Computed values

## trigonal Ti$_2$CB (P$\bar{3}$m1)
SCAN results
average volume per atom: 10.8 Å3/atom

## trigonal BaHfV$_2$O$_8$ (P$\bar{3}$m1), -1% biaxial strain in the (10-10) plane
DFT (r2SCAN) results
average volume per atom: 16.4 Å3/atom

## ScPd4ZnGa2 (P4/mmm)
DFT (PBEsol) results
elastic tensor component C$_{33}$: 170.4 GPa
elastic tensor component C$_{44}$: 67.77 GPa
polycrystalline Poisson's ratio ν (Hill average): 0.390
speed of sound (longitudinal, polycrystalline): 4.639 km/s
speed of sound (shear waves, polycrystal): 1.967 km/s
Debye temperature from elastic wave velocities: 269.7 K

## α-BeO
hybrid DFT (HSE06) results
computed lowest direct bandgap: 9.584 eV
measured: band gap = 10.2 eV (bromellite)

## cubic SrCaAlNbO$_6$ (F$\bar{4}$3m)
DFT (r2SCAN) results
computed band gap: 3.50 eV

## trigonal Rh$_3$CuGa$_2$ (P$\bar{3}$m1)
hybrid DFT (HSE06) results
average volume per atom: 13.2 Å3/atom

## Sb3Al2PAs4 (R3m)
DFT (r2SCAN) results
lowest zone-center optical phonon frequency (negative if imaginary): -25.71 cm⁻¹

## CaMoSe₄ (I4₁/a)
DFT (PBEsol) results
average volume per atom: 26.5 Å3/atom

## 1T-VS2 (P-3m1), +3.38% shear strain between [11-20] and [0001]
HSE12 results
largest local magnetic moment (spin contribution): 1.185 Bohr magnetons

## TiAg2Au (I4/mmm)
DFT (PBEsol) results
lowest zone-center optical phonon frequency (negative if imaginary): 112.8 cm⁻¹

## orthorhombic Fr$_2$Li$_2$ZnCuPo$_4$ (C222)
DFT (r2SCAN) results
DOS within ~0.4 eV of E$_F$: 0.464 states/eV per atom
highest zone-center phonon frequency of the computed cell: 314.8 cm⁻¹
mixing enthalpy with respect to I$\bar{4}$m2 FrLiZnPo$_2$ and I$\bar{4}$m2 FrLiCuPo$_2$: 11.97 meV atom⁻¹

## tetragonal SrRuSi$_3$ (I4mm), on the lattice of SrRuGe3
DFT (PBEsol) results
ab-plane electron-phonon resistivity at room temperature: 61.62 μΩ cm
phonon-induced electrical resistivity in the c direction at room temperature: 78.56 μΩ cm
λ: 0.915
electronic mean free path ℓ at room temperature: 2.691 nm

## tetragonal CuAl$_2$SbSe$_2$ (I$\bar{4}$m2)
hybrid DFT (HSE06) results
computed band gap: 1.13 eV

## tetragonal K$_2$CdGeSe$_4$ (I$\bar{4}$2m)
hybrid DFT (HSE06) results
computed band gap: 2.73 eV

## trigonal PtAg (P$\bar{3}$m1)
DFT (PBEsol) results
DOS within ~0.2 eV of E$_F$: 0.693 states/eV per atom
average band velocity magnitude at E$_F$: 5.261 10⁵ m/s
free-carrier plasma energy averaged over all directions: 6.584 eV
in-plane Drude plasma frequency: 7.097 eV
ħω_p,c: 5.416 eV
product of resistivity and electron mean free path, averaged over directions: 8.547 10⁻¹⁶ Ω m²

## cubic TiRhCuGa (F$\bar{4}$3m)
revTPSS results
E$_f$: -0.55 eV atom⁻¹

## tetragonal Sr$_3$Sc$_2$Cu$_2$O$_5$Se$_2$ (I4/mmm)
DFT (PBEsol) results
hole eff. mass (directional harmonic avg.): 0.779 m_e
arithmetic mean of the Voigt and Reuss shear moduli: 35.73 GPa
aggregate Young's modulus Y (VRH): 95.40 GPa
elastic tensor component C$_{11}$: 181.1 GPa
elastic tensor component C$_{12}$: 94.60 GPa

## cubic BAs
GFN1-xTB (tight binding) results
average volume per atom: 13.1 Å3/atom
measured: volume = 13.63 Å³/atom (diffraction)

## Cu2CoSnS4 (I-42m)
AM05 results
remark: not the ground state
total magnetic moment per atom: 0.36 μB per atom

## trigonal NiPtSb$_2$ (P$\bar{3}$m1)
DFT (r2SCAN) results
lowest zone-center optical phonon frequency (negative if imaginary): 79.47 cm⁻¹

## tetragonal Y$_3$Au$_2$Ga (P4/mmm)
HSE12s results
remark: without LO-TO splitting
highest Γ-point phonon frequency: 173 cm⁻¹

## monoclinic CdHg$_3$SSe$_2$Te (Cm)
Stillinger-Weber (force field) results
bulk elastic modulus: 53 GPa

## MnN (I4/mmm)
hybrid DFT (HSE06) results
DOS within ~0.4 eV of E$_F$: 0.205 states/eV per atom
largest local magnetic moment (spin contribution): 3.744 Bohr magnetons
measured: MnN (theta-MnN, tetragonally distorted NaCl type, I4/mmm): ordered moment = 3.3 μB (for Mn, 300 K, neutron powder diffraction)

## tetragonal Ag$_5$In (P4/mmm)
PET-OMAD-S (machine-learned potential) results
remark: without LO-TO splitting
highest Γ-point phonon frequency: 157 cm⁻¹